Calculated properties

HSE06 run on Al2InBP4 in No. 160, gallium substituting for aluminum (site 1 of 2), 1 in 8 finished: calculated max. energy gap near E_F = 0.881 eV, calculated E_gap (HOMO-LUMO) = 0.881 eV
HISS run on montroydite (HgO), manganese substituting for mercury, 1 in 16 (remark: doubtful: the moment doesn't fit the electron count, so bands are partly filled on this k-mesh) finished: calculated max. energy gap near E_F = 2.237 eV, calculated E_gap (HOMO-LUMO) = 0.000 eV, cell spin magnetic moment = 4 Bohr magnetons, highest spin magnetic moment among all atomic sites = 3.510 Bohr magnetons; vs experiment: undoped HgO (Pnma): band gap = 2.2 eV (at an unstated temperature)
r2SCAN+rVV10 run on SnHfZn4O8 in No. 10, neutral oxygen self-interstitial, 28-atom cell finished: calculated max. energy gap near E_F = 2.112 eV, calculated E_gap (HOMO-LUMO) = 2.112 eV
HSE06 run on ordered Sn0.25Ge0.75S0.5Se0.5 in No. 160 finished: calculated max. energy gap near E_F = 0.294 eV, calculated E_gap (HOMO-LUMO) = 0.294 eV
HSE06 run on YPb2SbO6 in C2/m, Sc substituting for Y, 1 in 4 finished: calculated max. energy gap near E_F = 3.439 eV, calculated E_gap (HOMO-LUMO) = 3.439 eV
HSE06 run on chalcopyrite-type CuPN2, tellurium substituting for copper, 1 in 8 finished: calculated max. energy gap near E_F = 0.950 eV, calculated E_gap (HOMO-LUMO) = 0.950 eV, cell spin magnetic moment = 1 Bohr magnetons, highest spin magnetic moment among all atomic sites = 0.196 Bohr magnetons
HSE06 run on scheelite-type VYO4 in No. 88, bismuth substituting for yttrium, 25% Bi finished: calculated max. energy gap near E_F = 3.953 eV, calculated E_gap (HOMO-LUMO) = 3.953 eV; vs experiment: undoped VYO4 (I41/amd): band gap = 3.5 eV (host of activated phosphor)
r2SCAN run on BaBOF3 in No. 14 finished: calculated max. energy gap near E_F = 7.999 eV, calculated E_gap (HOMO-LUMO) = 7.999 eV
HSE06 run on Rb2PdHg2Cl8 in C2/m, neutral Hg-on-Rb antisite, 26-atom cell finished: calculated max. energy gap near E_F = 1.067 eV, calculated E_gap (HOMO-LUMO) = 1.067 eV, cell spin magnetic moment = 1 Bohr magnetons, highest spin magnetic moment among all atomic sites = 0.477 Bohr magnetons
TM run on ordered Mg0.4Cd0.6S0.6Te0.4 in No. 8, arsenic substituting for sulfur (site 2 of 3), 1 in 9 finished: calculated max. energy gap near E_F = 0.823 eV, calculated E_gap (HOMO-LUMO) = 0.000 eV
B3LYP run on HfInCuSe4 in No. 74, neutral selenium vacancy defect (next to 1 Cu, 1 Hf and 2 In), 28-atom cell finished: calculated max. energy gap near E_F = 0.705 eV, calculated E_gap (HOMO-LUMO) = 0.705 eV
SOGGA run on Al4Ga2AsSb5 in No. 5, germanium substituting for antimony (site 2 of 5), 1 in 15 finished: calculated max. energy gap near E_F = 0.640 eV, calculated E_gap (HOMO-LUMO) = 0.000 eV
DD-RSH-CAM run on CdAg2GeS4 in No. 33, lead substituting for germanium, 1 in 4 finished: calculated max. energy gap near E_F = 1.852 eV, calculated E_gap (HOMO-LUMO) = 1.852 eV; vs experiment: undoped CdAg2GeS4 (orthorhombic, Pna2_1, Pna21): band gap = 2.32 eV
AM05 run on ordered Mg1.5Cd0.5SnO4 in No. 44, neutral cadmium antisite on the magnesium site (4-fold site), 28-atom cell finished: calculated max. energy gap near E_F = 2.036 eV, calculated E_gap (HOMO-LUMO) = 2.036 eV
DD-RSH-CAM run on CdI2-type SiS2, nickel substituting for silicon, 1 in 9 finished: calculated max. energy gap near E_F = 2.187 eV, calculated E_gap (HOMO-LUMO) = 2.187 eV
r2SCAN+rVV10 run on ZnTlCl3 in No. 9 (remark: doubtful: it relaxed to a cell whose proportions differ from the given one's by over 8%) finished: calculated max. energy gap near E_F = 4.546 eV, calculated E_gap (HOMO-LUMO) = 4.546 eV
sX-LDA run on Hg3Cd4Se3Te4 in No. 8, neutral tellurium vacancy defect (site 3 of 4), 42-atom cell finished: calculated max. energy gap near E_F = 0.471 eV, calculated E_gap (HOMO-LUMO) = 0.471 eV
MS-B86bl run on ordered YOBr0.5I0.5 in No. 99 finished: calculated max. energy gap near E_F = 3.976 eV, calculated E_gap (HOMO-LUMO) = 3.976 eV
HSE06 run on ZnSiO3 in No. 30, gallium substituting for zinc, 1 in 8 finished: calculated max. energy gap near E_F = 3.895 eV, calculated E_gap (HOMO-LUMO) = 0.000 eV
GW (G0W0@PBEsol) run on AlIn3Sc3N7 in No. 160 finished: calculated max. energy gap near E_F = 2.137 eV, calculated E_gap (HOMO-LUMO) = 2.137 eV
HSE06 run on FeAsO4 in No. 2, neutral oxygen vacancy defect (site 2 of 4), 36-atom cell finished: calculated max. energy gap near E_F = 2.669 eV, calculated E_gap (HOMO-LUMO) = 2.669 eV, cell spin magnetic moment = 0.000 Bohr magnetons, highest spin magnetic moment among all atomic sites = 4.091 Bohr magnetons
mTASK run on B3N2As in I-4m2, neutral N interstitial, 30-atom cell finished: calculated max. energy gap near E_F = 1.032 eV, calculated E_gap (HOMO-LUMO) = 0.000 eV
HSE06+D3(BJ) run on ordered MoS0.5Se0.75Te0.75 in No. 1, bromine substituting for tellurium (site 3 of 3), 1 in 6 finished: calculated max. energy gap near E_F = 0.698 eV
r2SCAN+rVV10 run on NiS6F2 in C2/m, O substituting for F, 1 in 8 finished: calculated max. energy gap near E_F = 0.726 eV, calculated E_gap (HOMO-LUMO) = 0.726 eV